Calculated properties

antifluorite Be2Si was studied in LAK, where its energy of formation equals 0.30 eV per atom.
monoclinic Mn2O3 (dimanganese trioxide) [C2/c, #15] was studied in HSE06, where its largest atomic moment equals 3.32 μB and its magnetisation equals 0.00 T. In the lab, Mn2O3 (Pbca) shows an ordered moment of 3.5 μB (for Mn, 2 K, neutron powder diffraction).
Within HSE06, rhombohedral AgScSeS [R3m, #160] is found to have a net moment of 0.00 μB per atom.
Within r2SCAN+D4, monoclinic C4H6S6 [C2, #5] is found to have an energy of formation of 0.04 eV per atom.
rhombohedral PbSnO3 (lead metastannate) [R3m, #160] was studied in r2SCANh, where its computed band gap equals 2.78 eV. In experiments on PbSnO3 (Fd-3m), the band gap is 2.8 eV (powder, UV-vis diffuse reflectance).
tetragonal EuOs3Si3 [I4/mmm, #139] was studied in r²SCAN, where its shear modulus equals 104 GPa and its Young's modulus equals 260 GPa.
Within r2SCAN+D4, monoclinic P3N3Br8Cl2 [Cm, #8] is found to have a net moment of 0.00 μB per atom.
rhombohedral Ta3WS8 [R3m, #160] was studied in r2SCAN+rVV10, where its energy of formation equals -1.12 eV per atom.
Within r²SCAN, tetragonal CdSO4 (cadmium(II) sulfate) [I4_1/a, #88] is found to have a computed band gap of 3.61 eV.
Within r²SCAN, Cu2ZnO4 [Fd-3m] (bands: r2scan) is found to have a width W of the frontier d bands of 1.59 eV, a strongest hopping in the frontier d bands of 0.122 eV and a spread of the frontier d orbitals' levels of 0.00 eV.
tetragonal Sr2Ta2W2O13 [I4/mmm, #139] was studied in r²SCAN, where its volume equals 13.1 Å³ per atom.
Within the RPA on formation and cohesion (on PBEsol's orbitals), 2H-molybdenum ditelluride is found to have a formation energy by the RPA of -0.35 eV per atom and a cohesive energy by the RPA of 3.92 eV per atom. Measurements on MoTe2 (P63/mmc) find a cohesive energy of 4.05 eV per atom (heats of formation). Measurements on MoTe2 (P21/m) find a formation enthalpy of -84 kJ/mol (powder, 298.15 K, quoted from O'Hare and Hope).